Computed values

Within r2SCAN0, Na2LaBiTeS3 (Pm, No. 6) (under uniaxial strain of -0.5% in the [001] direction) is found to have a theoretical band gap of 3.25 eV. 4H-carborundum (P63mc, No. 186) (under uniaxial strain of +2.4% in the [11-20] direction) was studied in DFT-PBEsol, where its volume equals 10.5 Å³/atom. When unstrained SiC (27-layer polytype, R3m) is measured, the volume is 10.34 Å³/atom (diffraction). NaRa2O6Br (Fm-3m) was studied in DFT-HSE06, where its energy of formation equals -1.30 eV/atom. Within DFT-HSE06, MoRh3Al2 (P4/mmm) is found to have a bulk modulus of 248 GPa. Within SG4, ordered Hg0.25Zn0.75S0.5Te0.5 (P3m1, No. 156) is found to have a theoretical band gap of 0.00 eV. Au8SF6 (R-3, No. 148) was studied in DFT-PBEsol, where its elastic constant C44 equals 19.29 GPa, its Poisson's ratio (Hill average) equals 0.428, its longitudinal speed of sound in a polycrystal equals 2.984 km/s, its transverse speed of sound in a polycrystal equals 1.060 km/s and its elastic Debye temperature equals 142.8 K. InGeTe2 (R-3m, No. 166) (under biaxial strain of +3% in the (0001) plane) was studied in rev-vdW-DF2, where its density of states within about 0.2 eV of the Fermi level equals 0.483 states/eV per atom, its mean Fermi velocity equals 6.890 10⁵ m/s, its energy relative to the unstrained cell equals 8.514 meV/atom and its mean in-plane stress, positive in tension equals 1.500 GPa. W3MoC4 (Amm2) was studied in DFT-r2SCAN, where its energy of formation equals -0.23 eV/atom. Mg2Cd4ZnTe7 (R3m, No. 160) was studied in PET-MAD-S 1.6+D3(BJ) (machine-learned potential), where its energy of formation equals -0.69 eV/atom. ScHfAu2 (I4/mmm, No. 139) (lattice parameters set to ScHfIr2 values) was studied in vdW-DF3-opt2, where its theoretical band gap equals 0.00 eV. InAlBAs3 (P3m1) was studied in MS0, where its density of states within about 0.2 eV of the Fermi level equals 0.035 states/eV per atom. Zr3Pt4Sb4 (I-42m, No. 121) was studied in PET-OMAD-S (machine-learned potential), where its energy of formation equals -0.87 eV/atom. BaZnGa3 (I4mm) was studied in PET-OMat-S (machine-learned potential), where its elastic constant C44 equals 30.49 GPa, its Poisson's ratio (Hill average) equals 0.240, its longitudinal speed of sound in a polycrystal equals 3.614 km/s, its transverse speed of sound in a polycrystal equals 2.114 km/s and its elastic Debye temperature equals 245.1 K. MgZnSSe (P-4m2) was studied in WC, where its theoretical band gap equals 1.97 eV. PtCu2Al2 (P3m1, No. 156) was studied in PET-MAD-S 1.6 (machine-learned potential), where its energy of formation equals -0.49 eV/atom. Within DFT (LDA), Mo3Cu (Cmmm, No. 65) is found to have a volume of 14.1 Å³/atom. CoNi4 (Immm, No. 71) was studied in DFT-r2SCAN, where its theoretical band gap equals 0.00 eV. ordered InTe0.25Se0.25S0.5 (R3m, No. 160) was studied in r2SCAN+D3(BJ), where its volume equals 29.5 Å³/atom. Within PET-OMat-S (machine-learned potential), LaPdZnGa2 (I-4m2, No. 119) (remark: without LO-TO splitting) is found to have a top optical phonon of 202 cm-1. K3TaTe4 (I-43m) was studied in DFT-PBEsol, where its energy of formation equals -0.70 eV/atom. Within PET-OMat-S+D3(BJ) (machine-learned potential), ordered GaP0.8As0.2 (Imm2, No. 44) is found to have a lowest optical phonon at the zone centre (negative if imaginary) of 70.27 cm⁻¹, a mean lattice thermal conductivity at 300 K of 41.28 W/(m K) and a mean lattice thermal conductivity at 300 K with a single isotope of each element of 42.87 W/(m K). Within PET-OMat-S (machine-learned potential), ordered LiMg0.5Zn0.5As (P-4m2, No. 115) (superlattice, 1/1 stacking) is found to have a shear modulus (Hill average) of 40.01 GPa, a Young's modulus (Hill average) of 95.25 GPa, a Poisson's ratio (Hill average) of 0.190, a longitudinal speed of sound in a polycrystal of 5.301 km/s, a transverse speed of sound in a polycrystal of 3.278 km/s and an elastic Debye temperature of 404.5 K. ordered Rb0.25K0.75NaS (I4mm, No. 107) (under +5.4% shear between [100] and [001]) was studied in SCAN0, where its theoretical band gap equals 4.46 eV. Within vdW-DF3-opt2, HfZr2GeO8 (I-42m, No. 121) is found to have a volume of 10.9 Å³/atom.